Comparing methods with experiment: Grüneisen parameter at 300 K

KTaO3 (Pm-3m)
- expt.: 1.4 (cubic perovskite, 298 K)
- expt.: 1.3 (perovskite, single crystal, 298 K)
- calculated, PET-OMAD-S (machine-learned potential): 1.482
- calculated, PBEsol: 1.478

Al2SiO5 (Pnnm)
- expt.: 1.283 (andalusite, 298 K)
- calculated, a learned potential, quasi-harmonic to first order, on a structure that the potential relaxed and DFT didn't: 1.01

face-centered cubic Au
- expt.: 3.1 (close-packed)
- expt.: 3.03 (293 K, from expansion)
- expt.: 3.04 (fcc)
- calculated, PBEsol: 3.174
- calculated, LDA: 3.183
- calculated, PBE: 3.402

rock-salt MgO
- expt.: 1.53
- expt.: 1.515 (rock salt, 293 K)
- expt.: 1.54 (NaCl structure, thermodynamic)
- calculated, LDA: 1.538
- calculated, r²SCAN: 1.551
- calculated, PBE: 1.584

cubic Lu2O3
- expt.: 1.062 (Mn2O3 type, polycrystal, 293 K, 96% dense)
- calculated, r²SCAN: 1.24

coloradoite (HgTe)
- expt.: 0.46 (high-temperature value, thermal expansion)
- expt.: -1.2 (zincblende, low-temperature limit, from thermal expansion)
- calculated, r²SCAN: 0.72
- calculated, PBEsol: 0.598

hcp Ti
- expt.: 1.18
- expt.: 1.09
- expt.: 1.15 (295 K, from tabulated expansion)
- calculated, r2SCAN, quasi-harmonic to first order: 1.15
- calculated, PBEsol: 1.102
- calculated, r²SCAN: 1.099

rock-salt RbBr (Fm-3m)
- expt.: 1.37 (298.15 K, thermodynamic)
- calculated, LDA: 1.485
- calculated, PBE: 1.65
- calculated, PBEsol: 1.607

Th3P4-type La3S4
- expt.: 1.32 (295 K, experimental thermodynamic value from Fütterer et al. 1988)
- expt.: 2 (high-temperature value)
- calculated, PBEsol, quasi-harmonic to first order: 2.01

LiF (Fm-3m)
- expt.: 1.58 (NaCl structure, high-temperature limit)
- expt.: 1.65 (rock salt, low-temperature limit)
- calculated, PBEsol: 1.67
- calculated, PBE: 1.787
- calculated, LDA: 1.643

rutile GeO2
- expt.: 1.166 (rutile, 293 K, thermal, from Hill average bulk modulus, ultrasonic pulse)
- calculated, r²SCAN: 1.25
- calculated, PET-OMAD-S (machine-learned potential): 1.163
- calculated, PBEsol: 1.217